{"compound": "B19 AuTi", "space_group": "Pmma, No. 51", "system": "(110) surface plane, 7.3-Å-thick slab", "method": "SevenNet-l3i5 (machine-learned potential)", "surface energy per unit area [J/m^2]": 1.12}
{"compound": "ordered PbSe0.5Te0.5", "space_group": "C2/m, No. 12", "expt.": "PbSe0.5Te0.5 (alloy, Fm-3m): band gap 0.3 eV (300 K, optical gap)", "method": "DFT-PBEsol", "computed min. direct gap [eV]": 0.379}